## rhombohedral Cr2Se3 (R-3), +2.4% biaxial strain in the (0001) plane
WC results
magnetic moment: 1.20 μB/atom

## Pb3Hg3S3TeSe2 (P31m)
MS2 results
remark: doubtful: it includes the strain energy of another functional's geometry
formation energy: -0.15 eV/atom

## Pb2Mn2Te5 (P-3m1)
rVV10 results
magnetic moment: 0.91 μB/atom

## wurtzite InSb (P63mc)
PBE results
shear modulus (Hill average): 19.03 GPa
Young's modulus (Hill average): 48.68 GPa
elastic constant C11: 64.26 GPa
elastic constant C12: 25.94 GPa
elastic constant C13: 18.77 GPa
elastic constant C33: 75.03 GPa
experimental value: InSb (F-43m): shear modulus 22.1 GPa (isotropic average of measured elastic constants); InSb (zincblende, F-43m): Young's modulus 61.9 GPa (isotropic polycrystal average)

## Zr2S3Te (Pmn21), -3% biaxial strain in the (010) plane
rev-vdW-DF2 results
lattice constant a: 3.488 Å
lattice constant b: 13.30 Å
lattice constant c: 6.091 Å
density: 4.774 g/cm³
mean distance to the nearest neighbour: 2.566 Å
shortest distance from Te to its first shell of neighbours: 2.861 Å

## GeScInSe4 (I-4m2), -3% uniaxial strain along [001]
optB88-vdW results
density of states within about 0.2 eV of the Fermi level: 0.196 states/eV per atom

## Li4AgBr5 (I4/mmm)
PBE results
theoretical band gap: 1.62 eV

## SnGeHf2O6, sheet
r2SCAN results
remark: doubtful
ionization potential: 6.24 eV

## tin (Sn) (P4/nmm)
PET-OMat-S (machine-learned potential) results
volume: 29.4 Å³/atom
experimental value: Sn (I41/amd): volume 27.05 Å³/atom (diffraction)

## Al2NP (P-3m1)
rev-vdW-DF2 results
formation energy: -0.37 eV/atom

## SnZrNb2S8 (P3m1)
PBE+D3(BJ) results
density of states within about 0.4 eV of the Fermi level: 0.342 states/eV per atom
shear modulus (Hill average): 30.64 GPa
Young's modulus (Hill average): 74.34 GPa
elastic constant C11: 146.6 GPa
elastic constant C12: 32.52 GPa
elastic constant C13: 10.84 GPa

## BaCaOSe (P4/mmm)
LDA results
theoretical band gap: 1.48 eV